{"compound": "Ag2CrMn3O8", "space_group": "R-3m", "method": "PBE+U", "calculated gap between filled and empty bands at the mesh's k-points, which can be wider than the band gap (0 if under 0.1 eV) [eV]": 0.00}
{"compound": "layered lithium cobalt oxide", "system": "-0.5% biaxial strain in the (11-20) plane", "method": "GGA-PBEsol", "volume [Å³/atom]": 7.8, "experiment": "unstrained LiCoO2 (R-3m): volume 8.06 Å³/atom (diffraction)"}
{"compound": "MgCrPBr", "space_group": "Pmm2", "system": "+3% shear strain between [010] and [001]", "method": "revPBE", "density of states within about 0.2 eV of the Fermi level [states/eV per atom]": 0.405, "mean Fermi velocity [10⁵ m/s]": 2.757, "spin polarisation near the Fermi level [%]": 100, "largest spin moment on one atom [μB]": 3.334}
{"compound": "CdSnO3", "space_group": "R32", "system": "on the lattice of ZnSnO3", "method": "vdW-DF-cx", "mean electron mass [m_e]": 0.20}
{"compound": "Zn4Ta2O9", "space_group": "P-3c1", "system": "-0.5% biaxial strain in the (0001) plane", "method": "r²SCAN", "volume [Å³/atom]": 10.9}
{"compound": "ordered Mg0.2Cd0.4Zn0.4Te", "space_group": "Imm2", "system": "-1% biaxial strain in the (001) plane", "method": "PET-OMAD-S (machine-learned potential)", "volume [Å³/atom]": 31.2}
{"compound": "ordered Al1.5Ga1.5N2As", "space_group": "P3m1", "method": "GGA-PBEsol", "energy of formation [eV/atom]": -0.53}
{"compound": "InSbTe3", "space_group": "Cc", "method": "GGA-PBE", "volume [Å³/atom]": 38.5}
{"compound": "HfNbC2", "space_group": "P4/mmm", "method": "PET-OMat-S (machine-learned potential)", "remark": "without LO-TO splitting", "top optical phonon [cm-1]": 599}
{"compound": "PtAu", "space_group": "Fd-3m", "method": "GGA-PBE", "calculated band gap [eV]": 0.00, "experiment": "Au0.5Pt0.5 (alloy): band gap 0 eV (metallic, no gap)"}
{"compound": "Pt6GaAs", "space_group": "P4/mmm", "method": "GGA-PBE", "density of states within about 0.2 eV of the Fermi level [states/eV per atom]": 0.715}
{"compound": "YGaAl2N4", "space_group": "P-42m", "system": "+5.4% shear strain between [110] and [001]", "method": "PET-MAD-S 1.6 (machine-learned potential)", "energy relative to the unstrained cell [meV/atom]": 10.62, "shear stress [GPa]": 4.991}